First-principles data

[MEAM (force field)] Pt3Fe (P4/mmm), +1.6% axial strain in the [100] direction: volume per atom = 14.2 Å^3/atom [lab value: unstrained Pt3Fe (Pm-3m): volume = 14.42 Å³/atom (diffraction)]
[PBE] HfTi2NiSi4 (Pm): volume per atom = 14.8 Å^3/atom